Simulation summary

Rb3Bi (P6_3/mmc, #194), (0001) slab, 11.6 Å slab by DFT (PBE) (remark: doubtful: the gap is so narrow that the bands may be crossed or inverted) => calculated smallest direct gap 0.212 eV
LiSi2N3 (Cmc2_1, #36), (110) slab, 4.6 Å slab by DFT (PBEsol) => calculated smallest direct gap 3.484 eV
Al3P2As (P3m1, #156) by DFT (PBE) => calculated widest gap near the Fermi level 1.553 eV, calculated gap between filled and empty levels 1.553 eV
beta-nickel diarsenide by DFT (PBE) => density of states within about 0.2 eV of the Fermi level 0.407 states/eV per atom
TaWSi4, film, in (010) orientation,, thickness ≈ 8 Å, indexed as {001} in the underlying tetragonal cell, As substituted for the outermost Si by LDA (VWN) (remark: doubtful) => density of states within about 0.2 eV of the Fermi level 0.450 states/eV per atom
MgPdO2 (R-3m, #166), (10-10) slab, 4.4 Å slab by DFT (LDA) => density of states within about 0.2 eV of the Fermi level 0.699 states/eV per atom
PbGeO3 (C2/m) by DFT (PBEsol) => bulk modulus 78 GPa [experiment: PbGeO3 (Pm-3m): bulk modulus = 196 GPa (powder, Birch-Murnaghan fit to diamond-anvil-cell P-V data)]
zinc-blende ZnS (F-43m) by DFT (PBEsol) => static dielectric constant 9.0 [experiment: static permittivity = 8.37 (sphalerite, 298 K, at 10 kHz)]
MoPt2-type VNi2 by DFT (PBEsol) => formation energy -0.27 eV per atom
PtNiGeSi (P4mm, #99) by DFT (LDA) (remark: doubtful: it includes the strain energy of another functional's geometry) => formation energy -0.39 eV per atom
lautite (CuAsS) (Pnma, #62), neutral antisite Cu on the S sublattice (CuS), 24-atom host supercell by DFT (r2SCAN) => density of states within about 0.4 eV of the Fermi level 0.165 states/eV per atom
Ta2NbWO8 (P-1, #2) by DFT (PBE) => density of states within about 0.4 eV of the Fermi level 0.440 states/eV per atom
chalcopyrite silver gallium sulfide (I-42d, #122), (110) slab, 8.0 Å slab by PBE+D3(BJ) => ionization potential 5.98 eV
TaW2 (Fmmm, #69), (001) slab, 6.7 Å slab by DFT (PBEsol) => work function 4.96 eV
copper (Cu), W substitutional (WCu), site fraction 1/27 by DFT (PBEsol) => lattice constant a 3.595 Å, mean distance from the doped site to its 12 nearest neighbours 2.565 Å, change in volume per atom 2.054 %
Sn4Se7S (P3m1, #156) by rVV10 => formation energy -0.32 eV per atom